MACE-MPA-0 (machine-learned potential) predicts that Si3CO8 (#5) has a volume of 12 Å³ per atom.
PBE+D4 gives rocksalt RbF (#225) (under biaxial strain of -1% in the (110) plane) a volume of 23 Å³ per atom. In experiments on unstrained RbF (Fm-3m), the volume is 22.43 Å³/atom (diffraction).